{"formula": "ordered KCl0.5Br0.5", "sg": "P4/mmm, no. 123", "case": "at 1.5 GPa", "xc": "PBE", "electron effective mass [m0]": 0.41}
{"formula": "In2Zr3Sr3N2", "sg": "P-4m2, no. 115", "case": "+2.4% biaxial strain in the (001) plane", "xc": "PET-OMat-S (machine-learned potential)", "E(ε) − E(0) [meV atom⁻¹]": 10.34, "avg. in-plane stress (+ = tension) [GPa]": 2.890}
{"formula": "B4N3As", "sg": "Pmm2, no. 25", "xc": "r²SCAN", "remark": "doubtful: it includes the strain energy of another functional's geometry", "E_f [eV atom⁻¹]": -0.29}
{"formula": "ZrSnPb2O6", "sg": "P4/mmm, no. 123", "xc": "SevenNet-l3i5 (machine-learned potential)", "cell volume per atom [Å³ per atom]": 14.5}
{"formula": "CoMnS", "sg": "P-43m, no. 215", "xc": "PBEsol", "net spin moment [μB per atom]": 1.17}
{"formula": "zinc-blende BP", "measured": "a = 4.538 Å (sphalerite, 298 K, low-temperature form), density 2.9 g/cm³ (sphalerite, low-temperature form)", "xc": "PBE", "length of lattice vector a [Å]": 4.546, "density [g cm⁻³]": 2.954, "average nearest-neighbour interatomic distance [Å]": 1.969}
{"formula": "zinc-blende SiGe", "sg": "F-43m", "measured": "Si0.5Ge0.5 (diamond-type random alloy, Fd-3m): highest zone-centre phonon 490 cm⁻¹ (film, 300 K, Raman scattering)", "xc": "PBE", "remark": "without LO-TO splitting", "highest optical phonon frequency at Γ [1/cm]": 400}
{"formula": "BiCd2AsSe6", "sg": "P31m, no. 157", "xc": "PET-OMat-S (machine-learned potential)", "E_f [eV atom⁻¹]": -0.18}
{"formula": "Al6CuAg", "sg": "P4/mmm, no. 123", "case": "+0.8% biaxial strain in the (001) plane", "xc": "PET-OMAD-S (machine-learned potential)", "E(ε) − E(0) [meV atom⁻¹]": 0.710, "avg. in-plane stress (+ = tension) [GPa]": 0.823}
{"formula": "Cu2NbTi", "sg": "Pmm2, no. 25", "case": "at 8 GPa", "xc": "PBE", "distance from Nb to its farthest first-shell neighbor [Å]": 2.777, "volume change [%]": -5.309}
{"formula": "CoFeB", "sg": "Ima2, no. 46", "xc": "MACE-MPA-0 (machine-learned potential)", "Hill shear modulus [GPa]": 150.3, "isotropic Young's modulus in the Voigt–Reuss–Hill (VRH) scheme [GPa]": 372.9, "Poisson's ratio (Voigt–Reuss–Hill average)": 0.240, "speed of sound (longitudinal, polycrystalline) [km s⁻¹]": 7.459, "polycrystalline shear wave velocity [km s⁻¹]": 4.360, "θD^el [K]": 697.4}
{"formula": "AgPdAu2", "sg": "F-43m, no. 216", "xc": "PBEsol", "remark": "doubtful: the cell is unstable against strain in DFT", "c11 [GPa]": 143.0, "c12 [GPa]": 173.4, "c44 [GPa]": 91.59}
{"formula": "Ge2InGaTe5", "sg": "P3m1, no. 156", "xc": "revTPSS", "DOS within ~0.2 eV of EF [states/eV per atom]": 0.321}
{"formula": "ZrWS2Te2", "sg": "Pm, no. 6", "case": "+2.4% uniaxial strain along [010], other dimensions held", "xc": "optB88-vdW", "DOS within ~0.4 eV of EF [states/eV per atom]": 0.331}
{"formula": "CoPt", "sg": "Imm2", "xc": "MACE-MPA-0 (machine-learned potential)", "remark": "without LO-TO splitting", "highest optical phonon frequency at Γ [1/cm]": 212}
{"formula": "InVC2", "sg": "P3m1", "case": "+2% uniaxial strain along [0001]", "xc": "PBE", "cell volume per atom [Å³ per atom]": 14.2}
{"formula": "ordered AlP0.375As0.625", "sg": "Amm2, no. 38", "xc": "GFN1-xTB (tight binding)", "remark": "without LO-TO splitting", "highest optical phonon frequency at Γ [1/cm]": 411}
{"formula": "VLiNBr", "sg": "P-6m2, no. 187", "case": "at 4 GPa", "xc": "vdW-DF-cx", "calculated band gap [eV]": 0.00}
{"formula": "InSn", "sg": "Fd-3m, no. 227", "xc": "PBEsol", "E_f [eV atom⁻¹]": 0.00}
{"formula": "In3Ga2NSb4", "sg": "R3m", "xc": "PET-OMAD-S (machine-learned potential)", "B0 [GPa]": 49}
{"formula": "Ga2Co3Fe3C", "sg": "P4mm, no. 99", "case": "at 1.5 GPa", "xc": "PBEsol", "DOS within ~0.2 eV of EF [states/eV per atom]": 0.730, "spin polarisation in the vicinity of the Fermi level [%]": -63.34, "largest atomic spin magnetic moment [μ_B]": 2.406}
{"formula": "CdCoO2", "sg": "R-3m", "case": "-3.6% biaxial strain in the (11-20) plane", "xc": "PBEsol", "net spin moment [μB per atom]": 0.76}
{"formula": "Ce2BeAs2Te", "sg": "P-6m2, no. 187", "case": "at 3 GPa", "xc": "RPBE+D3", "net spin moment [μB per atom]": 0.33}
{"formula": "Se5S", "sg": "P1, no. 1", "case": "-2% uniaxial strain along [001]", "xc": "r2SCAN+D3(BJ)", "lattice parameter b [Å]": 6.529, "unit-cell edge length c [Å]": 6.428, "density [g cm⁻³]": 4.438, "average nearest-neighbour interatomic distance [Å]": 2.302, "shortest bond length from S to its first coordination sphere [Å]": 2.228, "distance from S to its farthest first-shell neighbor [Å]": 2.232}
{"formula": "ZnCaAsBr", "sg": "R3m, no. 160", "xc": "LDA", "cell volume per atom [Å³ per atom]": 31.7}
{"formula": "AlAg3Co2", "sg": "P2/m, no. 10", "xc": "LDA", "E_f [eV atom⁻¹]": 0.18}
{"formula": "ordered Mg0.2Cd0.8O", "sg": "R3m, no. 160", "xc": "rSCAN", "hole effective mass mh* harmonically averaged over directions [m0]": 0.337}
{"formula": "Li6NAs", "sg": "P-6m2", "xc": "SCAN", "calculated band gap [eV]": 0.66}
{"formula": "Bi2MnTe4", "case": "2D slab", "xc": "PBE", "calculated band gap [eV]": 0.58}
{"formula": "TlSe-type InTlTe2", "xc": "HSE06", "calculated minimum vertical band gap [eV]": 1.203}
{"formula": "MoNbS2Se2", "sg": "P3m1, no. 156", "case": "+1.6% biaxial strain in the (0001) plane, other dimensions held", "xc": "PBE", "DOS within ~0.2 eV of EF [states/eV per atom]": 0.486}
{"formula": "alpha-AlAsO4", "case": "on the lattice of AlPO4", "xc": "PBE+D3(BJ)", "electron effective mass [m0]": 0.51}